Calculated properties

## CaMgPF in P4/nmm
r2SCAN+rVV10 results
bulk modulus K: 63 GPa

## LaB6 in Pm-3m
GGA-PBEsol results
bulk modulus K: 181 GPa
measured: bulk modulus = 163.2 GPa (single crystal, 300 K, from measured elastic constants, sound velocity)

## TaCuSi in P6$_{3}$/mmc
SevenNet-0 (machine-learned potential) results
bulk modulus K: 207 GPa

## orthorhombic Zn$_{3}$HgBeS$_{5}$ in Imm2, #44
PET-OMAD-S (machine-learned potential) results
bulk modulus K: 76 GPa

## Ta$_{4}$Cr$_{2}$C$_{3}$ in P3m1
r²SCAN results
bulk modulus K: 261 GPa

## PtGe$_{4}$ in P3$_{1}$21
GGA-PBEsol results
bulk modulus K: 105 GPa

## 1T-vanadium diselenide, at 0.5 gigapascals
rVV10 results
bulk modulus K: 41 GPa
measured: VSe2 (1T trigonal, P-3m1): bulk modulus = 46.5 GPa (300 K, high-pressure powder x-ray diffraction)

## Co$_{2}$PtNi$_{2}$Al$_{5}$ in I4mm
MACE-MPA-0 (machine-learned potential) results
bulk modulus K: 178 GPa

## ordered PdNiSi$_{0.75}$Ge$_{0.25}$ in I4mm
r²SCAN results
bulk modulus K: 194 GPa

## H$_{6}$NiO$_{3}$F$_{3}$ in R3m
PET-OMat-S (machine-learned potential) results
bulk modulus K: 38 GPa

## Co2Pd3Ni in C2/m
EAM (force field) results
bulk modulus K: 180 GPa

## 9R-barium germanate
GGA-PBEsol results
bulk modulus K: 123 GPa

## ZrSnS$_{2}$Se$_{2}$ in C2/m
r2SCAN+rVV10 results
bulk modulus K: 31 GPa

## Mg3Pt2In2 in R-3m, on the lattice of Mg3Ni2In2
GGA-PBEsol results
bulk modulus K: 137 GPa

## Sc3Te2Se2 in C2/m
PET-OMat-S (machine-learned potential) results
bulk modulus K: 49 GPa

## Y$_{4}$PtAl$_{3}$ in Pmm2
MACE-MPA-0 (machine-learned potential) results
bulk modulus K: 58 GPa